Computed values

1. Si3GeSn2 (space group I-4m2), at 1 GPa: PBE volume per atom 25 Å³ per atom
2. MgPdTe4 (space group P21/c): PBEsol volume per atom 26 Å³ per atom
3. TaRuCoAl intermetallic (space group P4mm, No. 99): PBE volume per atom 14 Å³ per atom
4. tetragonal WSi₂ (space group I4/mmm, No. 139), -3.6% strain applied along the [001] axis: PET-MAD-S 1.6 (machine-learned potential) volume per atom 13 Å³ per atom; vs experimental value: unstrained WSi2 (I4/mmm): volume = 13.48 Å³/atom (diffraction)